Computed values

Compound & Space group & Case & Functional & Remark & Result & measured \\
\hline
CaTiO$_{3}$ (calcium titanium oxide) & #38 & - & DFT-PBEsol & - & average high-frequency dielectric constant 5.587; zero-frequency electronic refractive index (directional average) 2.364 & CaTiO3 (Pnma): electronic permittivity 6 (from n squared); CaTiO3 (perovskite, orthorhombic, Pnma): refractive index 2.3 (single crystal, at 589 nm, mean refractive index) \\
ScBAlN$_{3}$ & #156 & - & DFT-PBEsol & doubtful & average high-frequency dielectric constant 9.443; zero-frequency electronic refractive index (directional average) 3.073 & - \\
Sc2InN3 & P-3m1 & - & DFT-PBE & - & average high-frequency dielectric constant 9.396; zero-frequency electronic refractive index (directional average) 3.065; birefringence Δn (n$_{e}$ − n$_{o}$) -0.065 & - \\
LiNO3 & R-3c & - & DFT (LDA) & - & average high-frequency dielectric constant 2.652; zero-frequency electronic refractive index (directional average) 1.629; birefringence Δn (n$_{e}$ − n$_{o}$) -0.275 & refractive index 1.735 (at 589 nm, in the basal plane) \\
BeCdSi2P4 & I-4 & at 16 GPa & DFT-PBE & doubtful & average high-frequency dielectric constant 10.79; zero-frequency electronic refractive index (directional average) 3.285 & - \\
AlAs & F-43m & on the lattice of AlP & PBE+D3 & - & average high-frequency dielectric constant 8.969; zero-frequency electronic refractive index (directional average) 2.995; birefringence Δn (n$_{e}$ − n$_{o}$) 0.000 & unstrained AlAs (sphalerite, F-43m): electronic permittivity 8.16 (extrapolated to high frequency), refractive index 3.2 (at 540 nm) \\
SrTiO$_{3}$ (strontium titanium oxide) & #38 & in the unit cell of BaTiO$_{3}$ & DFT-PBEsol & - & average high-frequency dielectric constant 5.236; zero-frequency electronic refractive index (directional average) 2.288 & unstrained SrTiO3 (Pm-3m): electronic permittivity 5.8 (powder, infrared reflectivity fit); unstrained SrTiO3 (phase not stated): refractive index 2.38 (4.2 to 300 K) \\
SnC (tin monocarbide) & #186 & - & DFT-PBEsol & doubtful & average high-frequency dielectric constant 10.12; zero-frequency electronic refractive index (directional average) 3.180 & - \\
HgTe (mercuric telluride) & #154 & -0.5% biaxial strain parallel to (0001) & DFT-r2SCAN & doubtful & average high-frequency dielectric constant 12.41; zero-frequency electronic refractive index (directional average) 3.523 & unstrained HgTe (F-43m): refractive index 3.7; unstrained HgTe (zincblende, F-43m): electronic permittivity 15.2 (77 K) \\
Be3ZnO4 & I-42m & - & DFT-PBE & - & average high-frequency dielectric constant 3.443; zero-frequency electronic refractive index (directional average) 1.855; birefringence Δn (n$_{e}$ − n$_{o}$) -0.005 & - \\
rock-salt KCl & Fm-3m & - & PBE+D3 & - & average high-frequency dielectric constant 2.345; zero-frequency electronic refractive index (directional average) 1.531; birefringence Δn (n$_{e}$ − n$_{o}$) 0.000 & electronic permittivity 2.1 (table mostly at 300 K), refractive index 1.4904 (at 589 nm) \\
ScInN2 & R-3m & - & PBE+D2 & - & average high-frequency dielectric constant 8.967 & - \\
ordered Al$_{0.5}$In$_{0.5}$N & #65 & in the unit cell of ScInN$_{2}$ & DFT-PBEsol & doubtful & average high-frequency dielectric constant 9.242; zero-frequency electronic refractive index (directional average) 3.040 & - \\
RbAu (rubidium auride) & #221 & +1.5% biaxial strain parallel to (001) & DFT-r2SCAN & - & average high-frequency dielectric constant 4.889 & - \\
Ba$_{2}$SnO$_{4}$ (dibarium stannate) & #139 & - & DFT-PBE & - & average high-frequency dielectric constant 4.356; zero-frequency electronic refractive index (directional average) 2.087; birefringence Δn (n$_{e}$ − n$_{o}$) 0.024 & - \\
ordered In0.25Ga0.25Al0.5N & P3m1, No. 156 & uniaxial [0001] strain of +3% & DFT (LDA) & doubtful & average high-frequency dielectric constant 6.077; zero-frequency electronic refractive index (directional average) 2.465 & - \\
wurtzite AlN & P63mc & +3% biaxial strain in the (0001) plane, other dimensions held & DFT-PBEsol & - & average high-frequency dielectric constant 4.692 & unstrained AlN (P63mc): electronic permittivity 4.6 \\
wurtzite gallium(III) phosphide & - & +0.75% biaxial strain parallel to (0001) & DFT-PBE & doubtful & average high-frequency dielectric constant 10.45 & unstrained GaP (F-43m): electronic permittivity 9.11 (300 K) \\
BaMg$_{2}$PAs & #99 & - & DFT-PBE & doubtful & average high-frequency dielectric constant 7.522; zero-frequency electronic refractive index (directional average) 2.743 & - \\
layered lithium cobaltate & - & +2% biaxial strain parallel to (0001) & PBEsol+U & - & average high-frequency dielectric constant 6.085; zero-frequency electronic refractive index (directional average) 2.467 & - \\
InGaAlP$_{3}$ & #44 & +3% biaxial strain parallel to (001) & DFT-PBEsol & doubtful & average high-frequency dielectric constant 10.33; zero-frequency electronic refractive index (directional average) 3.214 & - \\
TaSbO5 & Pm & - & AM05 & - & average high-frequency dielectric constant 4.663; zero-frequency electronic refractive index (directional average) 2.159 & - \\
BaSrFeH6 & F-43m & on the lattice of BaCaFeH6 & DFT-PBEsol & doubtful & average high-frequency dielectric constant 4.954 & - \\
NaBr$_{2}$F & #123 & - & DFT-PBEsol & doubtful & average high-frequency dielectric constant 3.888; zero-frequency electronic refractive index (directional average) 1.972 & - \\